NiTa2S5 [Cmcm] by optB86b-vdW => volume 19.5 Å³/atom
TmPO4 [I41/amd] by r2SCAN0 => bulk modulus 171 GPa; vs measured: bulk modulus 135 GPa (zircon, high-pressure powder XRD)
MoSi2-type CuHf2 by vdW-DF-cx => lattice constant a 3.141 Å, lattice constant c 11.010 Å; vs measured: a = 3.164, c = 11.153 Å (C11b)
ZnBi2B2O7 [Pba2] by DFT-LDA => formation energy -2.08 eV/atom
rocksalt BaSe [Fm-3m] by vdW-DF2 => lattice constant a 6.789 Å; vs measured: a = 6.6 Å
spinel In2HgS4 by r2SCAN0 => calculated least direct gap 2.75 eV; vs measured: smallest direct gap 1.75 eV (optical reflection)
rocksalt NaBr, r2SCAN+rVV10 optimized structure by GLLB-SC => calculated least direct gap 7.92 eV; vs measured: band gap 7.1 eV
inverse spinel Fe2MgO4 [Imma] by r2SCAN0 => net magnetic moment 0.00 μB/atom; vs measured: Fe2MgO4 (spinel, Fd-3m): saturation moment per atom 0.157 μB (0 K)
spinel CuRh2S4 [Fd-3m] by HSE06+D3 => volume 16.2 Å³/atom; vs measured: volume 16.76 Å³/atom (diffraction)
Mn2BaP2 [I4/mmm] by LAK => spin moment of Mn 3.92 μB; vs measured: ordered moment 4.2 μB (ThCr2Si2-type tetragonal, powder, for Mn, neutron diffraction)
MnP-type IrSi [Pnma] by MS2 => calculated band gap 0.00 eV
RbTi2P3O12 [R-3c] by BLYP => volume 13.9 Å³/atom; vs measured: volume 12.97 Å³/atom (295 K, diffraction)